Computed values

Hf₂TaIn [P4/mmm, #123]
functional: rSCAN
volume: 20.8 Å³ per atom

Ba3Bi2 [R-3], on the lattice of Sr3Bi2
functional: HISS+SOC
remark: doubtful: the gap is so narrow that the bands may be crossed or inverted
calculated smallest direct gap: 0.096 eV

HfRuIrAl [F-43m, #216], cell parameters taken from TiRuIrAl
functional: r²SCAN
remark: without LO-TO splitting
highest zone-center phonon: 337 cm⁻¹

RbPCl₃F [P1, #1], cell parameters taken from RbAsCl₃F
functional: r²SCAN
lowest optical phonon at the zone centre (negative if imaginary): 28.97 cm⁻¹

PNO [I2₁2₁2₁, #24], uniaxial strain ∥ [100]: -0.8%
functional: GGA-PBEsol
static dielectric constant: 6.4

Cs₂MgH₄ [I4/mmm, #139], uniaxial strain ∥ [100]: +0.8%
functional: HSE
lattice constant c: 14.95 Å
density: 3.512 g/cm³
mean distance to the nearest neighbour: 2.316 Å
shortest distance from Mg to its first shell of neighbours: 1.941 Å
longest distance from Mg to its first shell of neighbours: 2.168 Å
mean transverse strain: -0.197 %
experiment: unstrained Cs2MgH4 (I4/mmm): a = 4.326, c = 14.76 Å (X-ray and neutron powder diffraction at ambient conditions)

VAgAl₂ [P4/mmm, #123]
functional: r²SCAN+D3(BJ)-ATM
remark: doubtful
mean Fermi velocity: 4.115 10⁵ m/s

CdZnAl4O8 [F-43m]
functional: GGA-PBEsol
bulk modulus: 193 GPa